First-principles data

| Crystal | Symmetry | Functional | Average volume per atom [Å3/atom] | experiment |
|---|---|---|---|---|
| Ba2Sb2O7 | Imma | r2SCAN+rVV10 | 14.7 | - |
| orthorhombic Sr2Si | - | r2SCAN meta-GGA | 33.4 | volume = 33.35 Å³/atom (diffraction) |